DFT results

Zn2HgSTe2 (space group P3m1)
functional: PBEsol
volume per atom: 27.0 Å³/atom

4H-SiC (space group P63mc)
functional: GFN1-xTB (tight binding)
remark: without LO-TO splitting
highest phonon wavenumber at q = 0 (without LO–TO splitting): 759 1/cm
observed: SiC (3-layer polytype, F-43m): highest zone-centre phonon = 795 cm⁻¹ (Raman)

KIr4O8 (space group I4/m), -1% strain applied along the [001] axis
functional: PBE
energy relative to the unstrained structure: 1.336 meV atom⁻¹
uniaxial normal stress (compression negative): -3.231 GPa

KLaHf2O6 (space group Fm-3m)
functional: PBE
volume per atom: 14.1 Å³/atom

ordered Mg0.25Zn0.75O (space group Cc)
functional: LDA
remark: doubtful: it includes the strain energy of another functional's geometry
ΔE relative to the Cm ordered structure (42% unlike pairs): -0.287 meV atom⁻¹

ordered Ga0.5Al0.5Sb (space group R3m)
functional: PBE0@PBE
calculated E_gap: 1.13 eV

zinc-blende gallium arsenide (space group F-43m), -4.5% strain applied along the [111] axis
functional: PBE
calculated minimum direct band gap: 0.273 eV
observed: unstrained GaAs (zincblende, F-43m): band gap = 1.43 eV

ordered Zr0.5Ti0.5Br1.5Cl1.5 (space group P31m)
functional: r2SCAN+rVV10
net magnetization: 0.04 μ_B/atom

ordered Hf0.5Zr0.5S2 (space group Pmmn)
functional: PBEsol
formation energy per atom: -1.38 eV/atom

copper(I) bromide, sheet, using the CuI cell parameters
functional: PBE
ionization energy: 5.17 eV

ordered Ge0.5Si0.5O2 (space group P21)
functional: PBE0
calculated E_gap: 6.66 eV

GeSc2SeTe3 (space group Imm2), under biaxial strain of -2.25% in the (100) plane
functional: PET-OMat-S (machine-learned potential)
energy relative to the unstrained structure: 8.641 meV atom⁻¹
avg. in-plane stress (+ = tension): -2.442 GPa

Ni3Cu5 (space group P2/m)
functional: EAM (force field)
volume per atom: 11.6 Å³/atom

thortveitite-type indium germanate (space group C2/m)
functional: PBE+D2
calculated minimum direct band gap: 1.777 eV
observed: band gap = 4.43 eV

YGaN2 (space group R-3m)
functional: MACE-MPA-0 (machine-learned potential)
volume per atom: 12.2 Å³/atom

Zr2SiGeO8 (space group Cm)
functional: r²SCAN
volume per atom: 12.6 Å³/atom

Cr3SiO8 (space group Pmmm)
functional: r²SCAN
DOS within ~0.4 eV of EF: 0.311 states/eV per atom
degree of spin polarisation around EF: 99.85 %
highest spin moment of any atom: 2.366 μ_B

HfGeO4 (space group Pc)
functional: LDA
calculated density: 8.585 g/cc
⟨dNN⟩: 1.854 angstrom
lattice constant a: 4.802 angstrom
b: 4.875 angstrom
length of lattice vector c: 5.238 angstrom
∠(a, c) of the conventional cell: 96.24 deg

zinc-blende indium phosphide
functional: GFN1-xTB (tight binding)
Voigt–Reuss–Hill shear modulus: 25.89 GPa
isotropic Young's modulus in the Voigt–Reuss–Hill (VRH) scheme: 68.91 GPa
elastic constant C11: 91.22 GPa
elastic constant C12: 56.33 GPa
elastic constant C44: 33.73 GPa
νH: 0.331
observed: shear modulus = 34 GPa, Young's modulus = 86 GPa, C11 = 102.2 GPa (single crystal, 298 K), C12 = 57.6 GPa (cubic ZnS structure), C44 = 46 GPa (cubic ZnS structure), Poisson's ratio = 0.292 (isotropic average of measured elastic constants)

rutile-type iridium oxide
functional: PBEsol
formation energy per atom: -0.88 eV/atom
observed: formation enthalpy = -241.5 kJ/mol (298 K)

HfSnSSe3 (space group P3m1), +2% biaxial strain parallel to (0001), zero out-of-plane strain
functional: PBE0
calculated minimum direct band gap: 2.622 eV

HfPtS4 (space group P2/m), -4.5% [001] uniaxial strain, lateral dimensions fixed
functional: MACE-MPA-0+D3(BJ) (machine-learned potential)
energy relative to the unstrained structure: 14.14 meV atom⁻¹
uniaxial normal stress (compression negative): -5.235 GPa

ordered W0.5Mo0.5S3 (space group Amm2)
functional: rVV10
volume per atom: 22.9 Å³/atom

WMo3N4 (space group P-6m2)
functional: PET-MAD-S 1.6 (machine-learned potential)
formation energy per atom: -0.48 eV/atom